crystal  symmetry  theory  volume [Å³/atom]  observed
Bi1 Nb1 O4  C2/c  PET-MAD-S 1.6 (machine-learned potential)  13.2  Bi1 Nb1 O4 (P-1): volume = 13.55 Å³/atom (diffraction)
Ga2 Pb1 Sn1 Sr3  Imm2  LDA  29.3  -
Ag2 Cu1 Sc1  P4mm  r2SCAN  17.0  -
Ge1 In1 Mg2 Sr1  I4mm  r2SCAN  25.5  -
Ag1 Au1 In1  P4/nmm  N12  19.0  -
ordered Mg0.4Zn0.6Se0.2Te0.8  R3m  r2SCAN  29.1  -
AlIn3Se4  Pm-3m  r²SCAN+SOC  24.2  -
Al1 Cu3  P6_3/mmc  EAM (force field)  11.6  -